First-principles data

According to GW (G0W0@r2SCAN), Ba(Ca) in perovskite calcium titanium oxide (Pnma) (1 in 8) has a calculated widest DOS gap near the Fermi level EF of 4.048 eV and a calculated energy of the lowest unoccupied state relative to the highest occupied state of 4.048 eV. Measurements on undoped CaTiO3 (Pnma) find a band gap of 3.6 eV (approximate).
According to HSE06 hybrid DFT, Cu substituting for Sn in SnZrCl6 (R-3) (1 in 4) (remark: doubtful: the cells may differ in a second way, such as a distortion that only some of them made, so their differences needn't come from the stated change) has a calculated widest DOS gap near the Fermi level EF of 2.159 eV and a calculated energy of the lowest unoccupied state relative to the highest occupied state of 2.159 eV.
At the rVV10 level, I(Se) in skippenite (Bi2Se2Te) (R-3m) (1 in 14) shows a calculated widest DOS gap near the Fermi level EF of 0.546 eV and a calculated energy of the lowest unoccupied state relative to the highest occupied state of 0.000 eV. Experiment gives undoped Bi2Se2Te (alloy, R-3m) a band gap of 0.25 eV (ARPES at 10-80 K).
According to HSE06 hybrid DFT, As(V) in α-vanadium(V) oxide (Pmmn) (6.25% As) (remark: doubtful: it relaxed to a cell whose proportions differ from the given one's by over 8%) has a calculated widest DOS gap near the Fermi level EF of 3.060 eV and a calculated energy of the lowest unoccupied state relative to the highest occupied state of 3.060 eV. In experiments on undoped V2O5 (orthorhombic, Pmmn), the optical gap is 2.2 eV (single crystal, optical absorption edge).
According to HSE06 hybrid DFT, P(N)^0 in orthorhombic AlGa2N2P (Imm2) (30-atom cell) has a calculated widest DOS gap near the Fermi level EF of 1.251 eV and a calculated energy of the lowest unoccupied state relative to the highest occupied state of 1.251 eV.
According to r2SCAN meta-GGA, Ga substituting for Si in Mg2SiO4 (Fddd) (1 in 4) has a calculated widest DOS gap near the Fermi level EF of 4.503 eV and a calculated energy of the lowest unoccupied state relative to the highest occupied state of 0.000 eV. As measured, undoped Mg2SiO4 (forsterite, Pnma) has a band gap of 8.4 eV (single crystal).
At the HSE06 hybrid DFT level, Sc2CdSe4 (I41/amd) shows a calculated widest DOS gap near the Fermi level EF of 1.373 eV and a calculated energy of the lowest unoccupied state relative to the highest occupied state of 1.373 eV.
According to r2SCAN-L, post-titanite CaGe2O5 has a calculated widest DOS gap near the Fermi level EF of 3.344 eV and a calculated energy of the lowest unoccupied state relative to the highest occupied state of 3.344 eV.
According to HSE06+D3(BJ), S(Se)^0 (site 4 of 5) in trigonal Pt5S4Se5Te (P3m1) (45-atom cell) has a calculated widest DOS gap near the Fermi level EF of 0.239 eV and a calculated energy of the lowest unoccupied state relative to the highest occupied state of 0.239 eV.
At the DFT (PBEsol) level, Au(K)^0 in monoclinic Au2KCs3P2 (Pm) (32-atom cell) shows a calculated widest DOS gap near the Fermi level EF of 0.494 eV and a calculated energy of the lowest unoccupied state relative to the highest occupied state of 0.101 eV.
According to PBEsol+D3(BJ), Cu2ZnSiSe4 (Pmn21) has a calculated widest DOS gap near the Fermi level EF of 0.415 eV and a calculated energy of the lowest unoccupied state relative to the highest occupied state of 0.415 eV. Experiment gives it a band gap of 2.2 eV (wurtz-stannite, indirect, E parallel to c, extrapolated to 0 K).
At the r2SCAN meta-GGA level, Pt(Ca) in ilmenite-type calcium tin oxide (1 in 6) shows a calculated widest DOS gap near the Fermi level EF of 1.405 eV and a calculated energy of the lowest unoccupied state relative to the highest occupied state of 1.405 eV. Experimentally, undoped CaSnO3 (R-3) has a band gap of 4.4 eV (powder, optical absorption).